DFT results

- HfV$_4$Si$_3$ in I4/mcm: DFT (r2SCAN) formation enthalpy -0.45 eV/atom
- Ga$_2$AlAs$_3$ in Cm, Cm order with 44% unlike pairs: DFT (PBE) average volume per atom 23.7 Å3/atom
- Sn$_4$SSe$_2$Te in Pmm2, +2% biaxial strain in the (001) plane, other dimensions held: DFT (PBEsol) calculated bandgap 0.00 eV
- Co$_2$NiSi$_6$ in C2/m, C2/m order: DFT (r2SCAN) near-Fermi-level density of states (DOS, window half-width ≈ 0.4 eV) 0.217 states/eV per atom
- ordered In$_{0.5}$Ga$_{0.5}$Se in P6$_3$mc: PET-OMat-S+D3(BJ) (machine-learned potential) average volume per atom 27.0 Å3/atom
- CuSnO$_2$ in P4mm: MACE-MPA-0 (machine-learned potential) (remark: doubtful: it includes the strain energy of another functional's geometry) formation enthalpy -0.94 eV/atom
- AuCuBi in P4/nmm: PET-OMat-S (machine-learned potential) (remark: doubtful: it relaxed to a cell whose proportions differ from the given one's by over 8%; without LO-TO splitting) ω$_{max}$(Γ) 146 1/cm
- zinc-blende Si$_{0.5}$Ge$_{0.5}$ in F$\bar{4}$3m, +0.5% biaxial strain in the (001) plane: DFT (PBE) strain energy 0.487 meV/atom, average in-plane stress (σ$_{xx}$ + σ$_{yy}$)/2 (tensile > 0) 0.704 GPa
- Ba$_2$GaPO$_6$ in Pmm2, on the lattice of Ba2GaVO6: vdW-DF-cx calculated bandgap 0.00 eV
- In$_2$GaAlO$_6$ in P$\bar{6}$m2, +3% uniaxial strain along [11-20], other dimensions held: r²SCAN+rVV10 calculated smallest valence-to-conduction band gap at the same k-point 2.757 eV
- HfZrCu in I4mm: DFT (PBE) average volume per atom 19.2 Å3/atom
- rhombohedral Al$_4$C$_3$: DFT (LDA) average volume per atom 11.2 Å3/atom; vs measured: volume 11.42 Å³/atom (diffraction)
- Li$_7$TaO$_6$ in R3, +1.5% biaxial strain in the (0001) plane: HSE06@PBE calculated bandgap 6.27 eV
- GeO$_2$ in C222$_1$: PET-OMat-S (machine-learned potential) average volume per atom 16.9 Å3/atom; vs measured: GeO2 (P42/mnm): volume 9.26 Å³/atom (diffraction)
- CdSnAs$_2$ in R$\bar{3}$m: DFT (PBE) near-Fermi-level density of states (DOS, window half-width ≈ 0.2 eV) 0.579 states/eV per atom, mean magnitude of the group velocity on the Fermi surface 7.419 10⁵ m/s, energy difference ΔE with respect to the I$\bar{4}$2d phase 144.2 meV/atom
- Zr$_3$NbC$_4$ in Pm$\bar{3}$m: LAK (remark: doubtful: it includes the strain energy of another functional's geometry) formation enthalpy -0.87 eV/atom
- TaVS$_2$Se$_2$ in P3m1: r²SCAN+rVV10 magnetic moment 0.14 μ_B/atom
- BaSrTi2O6 in R3m: rSCAN formation enthalpy -3.46 eV/atom
- 211 MAX phase V$_2$AlC, +2% biaxial strain in the (0001) plane, other dimensions held: DFT (PBEsol) near-Fermi-level density of states (DOS, window half-width ≈ 0.2 eV) 0.578 states/eV per atom, strain energy 11.34 meV/atom, average in-plane stress (σ$_{xx}$ + σ$_{yy}$)/2 (tensile > 0) 7.940 GPa
- VPtSi in F$\bar{4}$3m, on the lattice of VNiSi: DFT (PBEsol) near-Fermi-level density of states (DOS, window half-width ≈ 0.2 eV) 0.769 states/eV per atom, mean magnitude of the group velocity on the Fermi surface 2.409 10⁵ m/s, spin polarization near the Fermi level 35.41 %, isotropic shear modulus μ (Hill approximation) 53.51 GPa, Hill Young's modulus E$_H$ 153.3 GPa, c$_{11}$ 428.2 GPa
- In in Im$\bar{3}$m: DFT (LDA) near-Fermi-level density of states (DOS, window half-width ≈ 0.2 eV) 0.447 states/eV per atom, mean magnitude of the group velocity on the Fermi surface 15.46 10⁵ m/s, c$_{11}$ 44.71 GPa, c$_{12}$ 49.37 GPa, c$_{44}$ 11.45 GPa
- rock-salt ZrC: DFT (PBEsol) near-Fermi-level density of states (DOS, window half-width ≈ 0.2 eV) 0.154 states/eV per atom, mean magnitude of the group velocity on the Fermi surface 5.583 10⁵ m/s, polarization-averaged intraband plasma energy 3.207 eV, mean ρ$_0$ × λ over crystal directions 30.60 10⁻¹⁶ Ω m²
- Zr$_5$SiN$_8$ in R$\bar{3}$m: PET-OMat-S (machine-learned potential) c$_{44}$ 59.36 GPa, Poisson's ratio (Voigt–Reuss–Hill average) 0.325, longitudinal sound speed in the polycrystalline material 7.332 km s⁻¹, polycrystalline transverse sound velocity 3.732 km s⁻¹, θ$_D$^el 531.5 K
- GeHf$_2$O$_6$ in C222: MACE-MPA-0+D3(BJ) (machine-learned potential) (remark: without LO-TO splitting) ω$_{max}$(Γ) 904 1/cm